DFT results

Task: estimate the PBE+D3(BJ) result for In3GaTeSe3 (No. 156).
Answer: volume per atom 29.6 Å³ per atom

Q: What does SevenNet-l3i5 (machine-learned potential) give for NaLiTaNbO6 (No. 5) (-1% biaxial strain in the (100) plane)?
A: The volume per atom is 13.3 Å³ per atom.

Q: What does GGA-PBEsol give for B1 indium nitride?
A: The volume per atom is 12.5 Å³ per atom.
When InN (P63mc) is measured, the volume is 15.39 Å³/atom (diffraction).

Task: estimate the PBEsol+U result for ideal β-cristobalite germanium dioxide.
Answer: volume per atom 20.8 Å³ per atom
Experiment gives GeO2 (P42/mnm) a volume of 9.26 Å³/atom (diffraction).

Q: What does PET-OMAD-S (machine-learned potential) give for tetragonal zircon bismuth vanadate (at 12 GPa)?
A: The volume per atom is 13.1 Å³ per atom.
As measured, BiVO4 (I41/amd) at ambient pressure has a volume of 14.63 Å³/atom (diffraction).

Task: estimate the GGA-PBE result for Ba4GaTaO8 (C2/m) (+3.6% uniaxial strain along [100]).
Answer: volume per atom 16.6 Å³ per atom

Q: What does SevenNet-0 (machine-learned potential) give for Ru2CoNiGe4 (R-3m) (remark: doubtful: it relaxed to a cell whose proportions differ from the given one's by over 8%)?
A: The volume per atom is 13.6 Å³ per atom.

Task: estimate the MACE-MPA-0 (machine-learned potential) result for MgPb4SSe4 (No. 107) (+2.4% biaxial strain in the (110) plane).
Answer: volume per atom 29.4 Å³ per atom

Q: What does rev-vdW-DF2 give for hcp palladium?
A: The volume per atom is 15.2 Å³ per atom.
In experiments on Pd (Fm-3m), the volume is 14.75 Å³/atom (diffraction).

Task: estimate the GGA-PBEsol result for ε-dititanium nitride.
Answer: volume per atom 12.0 Å³ per atom
Experiment gives it a volume of 12.37 Å³/atom (diffraction).

Q: What does PET-MAD-S 1.6+D3(BJ) (machine-learned potential) give for Mo2SeTe3 (P3m1) (-1% uniaxial strain along [11-20])?
A: The volume per atom is 24.1 Å³ per atom.

Q: What does r²SCAN give for In3Ag5O4 (No. 12)?
A: The volume per atom is 19.2 Å³ per atom.

Task: estimate the r²SCAN result for Hf2W2AlC3 (No. 164) (+3% biaxial strain in the (0001) plane).
Answer: volume per atom 13.7 Å³ per atom

Q: What does LDA give for Ti2Se3Te (No. 156) (-1% biaxial strain in the (0001) plane)?
A: The volume per atom is 21.9 Å³ per atom.

Task: estimate the PET-MAD-S 1.6 (machine-learned potential) result for InAl5 (No. 10) (+1.2% uniaxial strain along [001]).
Answer: volume per atom 17.6 Å³ per atom

Task: estimate the PET-OMAD-S (machine-learned potential) result for InAlB2Sb4 (No. 8).
Answer: volume per atom 24.2 Å³ per atom

Q: What does PET-OMat-S (machine-learned potential) give for Ga5As4Sb (No. 8) (+1.5% uniaxial strain along [010])?
A: The volume per atom is 25.2 Å³ per atom.

Task: estimate the GGA-PBEsol result for In5P3As2 (No. 8) (-2.4% uniaxial strain along [010]).
Answer: volume per atom 26.2 Å³ per atom

Q: What does rigid-ion Morse (force field) give for BaCaTi2O6 (No. 123)?
A: The volume per atom is 12.1 Å³ per atom.

Task: estimate the PBE+D3(BJ) result for InGaSeTe (R3m) (+1.5% biaxial strain in the (0001) plane).
Answer: volume per atom 29.9 Å³ per atom

Q: What does SevenNet-l3i5 (machine-learned potential) give for dolomite-type SrB2SnO6 (R-3)?
A: The volume per atom is 12.3 Å³ per atom.
Experimentally, it has a volume of 11.82 Å³/atom (diffraction).

Task: estimate the r²SCAN result for Ru5Rh (No. 25) (+4.5% uniaxial strain along [100]).
Answer: volume per atom 13.8 Å³ per atom

Task: estimate the GGA-PBEsol result for Pt2Co2SiGe3 (No. 6).
Answer: volume per atom 14.1 Å³ per atom

Task: estimate the GGA-PBE result for In3Te2S (P-3m1) (+0.75% biaxial strain in the (0001) plane).
Answer: volume per atom 28.6 Å³ per atom